Calculated properties

Compound	Symmetry	System	observed	Functional	Mean atomic volume [Å³ per atom]
marcasite-type RuSb2	Pnnm	(100) in-plane biaxial strain of -1.5%	unstrained RuSb2 (Pnnm): volume = 21.05 Å³/atom (diffraction)	DFT (PBE)	21.9
GeSi3Ti4	Pmmm	(010) in-plane biaxial strain of +2%	-	DFT (PBEsol)	14.7